Computed values

Task: estimate the r²SCAN result for the Mössbauer hyperfine parameters of 189Os in Sc3OsC4 in Immm.
Answer: Os isomer shift relative to a ¹⁸⁹Ir source -0.05 mm/s, Os Mössbauer quadrupole coupling constant e²qQ 30.15 mm/s, V_zz at the Os nucleus 42.3 ×10²¹ V/m² and electric field gradient asymmetry η at the osmium nucleus 0.21

Q: What does r²SCAN give for Ca2Au6Zn3 in R-3c?
A: The abs(C_Q) for Au is 221 MHz and the Au NQR frequency ν_NQR (highest line) is 119 MHz.

Q: What does r2SCAN + spin-orbit coupling give for LaMg3Ni8 in R3m?
A: The magneto-crystalline anisotropy energy density K_MCA is -0.036 MJ/m³ and the magneto-crystalline anisotropy energy E_MCA is -0.0052 meV per magnetic atom.

Task: estimate the r2SCAN + spin-orbit coupling result for La3Mn2N5 in Immm.
Answer: μ_orb of Mn (spins ∥ [1 0.02 0]) -0.007 Bohr magnetons and orbital magnetic moment of manganese with spins along c 0.002 Bohr magnetons

Task: estimate the r2SCAN with HSE06 band edges result for a N dopant on an O site in α-Li2O (in the growth that favours it most).
Answer: defect formation energy at the valence band maximum (q = +3) 0.16 eV, defect formation energy at the valence band maximum (q = +2) 0.18 eV and defect formation energy at the valence band maximum (q = +1) 0.23 eV

Task: estimate the r2SCAN+rVV10 result for CdI2-type SiS2.
Answer: 50 K vibrational entropy 2.4 J/(mol K)

Task: estimate the r2SCAN+U result for kieserite-type CoSeO4·H2O (at 300 K).
Answer: median phonon mean free path for heat conduction 20 nm and median phonon scattering time for heat-carrying modes 7.5 ps

Q: What does r²SCAN give for the Mössbauer hyperfine parameters of 197Au in Mg3Ag3AuZn2 in P-62m?
A: The ΔE_Q(Au) is 0.76 mm/s, the V_zz at the Au nucleus is 7.14 ×10²¹ V/m² and the electric field gradient asymmetry η at the gold nucleus is 0.00.

Task: estimate the r2SCAN + spin-orbit coupling result for MoMnGaC in P-6m2.
Answer: magneto-crystalline anisotropy energy density K_MCA -0.32 MJ/m³ and magneto-crystalline anisotropy energy E_MCA -0.098 meV per magnetic atom

Q: What does PBE0, Reuss's bound, as under hydrostatic pressure give for alpha-GeTe?
A: The incompressibility is 30 GPa.
Measurements on GeTe (R3m) find a bulk modulus of 35 GPa (synchrotron powder XRD in a diamond anvil cell).

Task: estimate the r2SCAN + spin-orbit coupling result for ScAs3S6 in P21/m (remark: The undoped crystal's own electrons and holes change the coefficient by 10 μV/K or more up to 10¹⁸ per cm³ at 600 K and up to 10¹⁹ at 900 K, and the second set's often at heavier doping and lower temperature too. Those values, of which some even have their sign reversed, hang on the gap, and on giving electrons and holes the same relaxation time. r2SCAN usually makes a gap too narrow. HSE06 gives these bands a gap of 1.25 eV).
Answer: Seebeck coeff. (intrinsic, 3rd most conductive direction, 600 K) 27 uV/K

Q: What does r²SCAN give for the 197Au Mössbauer spectrum of SrAu2Sn in P63/mmc?
A: The ΔE_Q(Au) is 1.44 mm/s, the V_zz at the Au nucleus is 13.6 ×10²¹ V/m² and the electric field gradient asymmetry η at the gold nucleus is 0.00.

Task: estimate the r²SCAN result for the Mössbauer hyperfine parameters of 193Ir in CaIrSn3 in I4mm.
Answer: ΔE_Q(Ir) -0.03 mm/s

Q: What does r2SCAN+rVV10 give for K2HgPdBr6 in P2_1/c?
A: The abs(C_Q) for Hg is 410 MHz and the Hg NQR frequency ν_NQR (highest line) is 206 MHz.

Task: estimate the r²SCAN result for NiPdTe in Pnma.
Answer: lowest plasmon energy 16.70 eV

Q: What does r2SCAN + spin-orbit coupling give for In2Sn3S7 in P2_1/m (remark: The undoped crystal's own electrons and holes change the coefficient by 10 μV/K or more up to 10¹⁸ per cm³ at 600 K and up to 10¹⁹ at 900 K, and the second set's often at heavier doping and lower temperature too. Those values hang on the gap, and on giving electrons and holes the same relaxation time. r2SCAN usually makes a gap too narrow. HSE06 gives these bands a gap of 1.02 eV)?
A: The equilibrium electron-hole pair density of the undoped crystal at 300 K is 6.8e+13 per cm³.

Task: estimate the r²SCAN result for Zr2IrSi2 in Immm.
Answer: V_zz at the Ir nucleus 10.0 ×10²¹ V/m² and electric field gradient asymmetry η at the iridium nucleus 0.09

Q: What does r²SCAN give for SrPtGa2Si in Imm2?
A: The V_zz at the Pt nucleus is 10.7 ×10²¹ V/m² and the electric field gradient asymmetry η at the platinum nucleus is 0.65.

Q: What does r²SCAN give for TaNbIrPd in Pmmm?
A: The V_zz at the Ta nucleus is 5.28 ×10²¹ V/m², the electric field gradient asymmetry η at the tantalum nucleus is 0.77, the Ta NQR frequency ν_NQR (highest line) is 81.3 MHz and the electric field gradient asymmetry η at the niobium nucleus is 0.56.

Task: estimate the r²SCAN result for AgMgPdF6 in C2/c.
Answer: valence-band effective DOS at 300 K 7.5e+19 per cm³, ΔE to next VB (same spin) 0.11 eV and depth of the opposite-spin valence-band top below the VBM 0.33 eV

Task: estimate the r2SCAN shifted to the HSE06 gap result for SrCrOsO6 in P312.
Answer: direct contribution to the absorption coefficient at 589 nm 39 per μm

Q: What does r²SCAN give for YPt2Zn3 in P6/mmm?
A: The V_zz at the Pt nucleus is 5.09 ×10²¹ V/m² and the electric field gradient asymmetry η at the platinum nucleus is 0.00.

Task: estimate the HSE06 + spin-orbit coupling result for Fe2TiSi in Fm-3m.
Answer: intrinsic S at T = 900 K (DOS scattering model) 888 uV/K

Task: estimate the r2SCAN+rVV10 result for Cu2HgSiTe3S in Cm.
Answer: Cu rms displacement from equilibrium along a, ⟨u_a²⟩^(1/2), at 298 K 0.132 Å, rms displacement of Cu along the b axis at 298 K 0.131 Å, rms displacement of Cu along c at 298 K 0.135 Å, Hg rms displacement from equilibrium along a, ⟨u_a²⟩^(1/2), at 298 K 0.182 Å, rms displacement of Hg along the b axis at 298 K 0.131 Å and rms displacement of Hg along c at 298 K 0.146 Å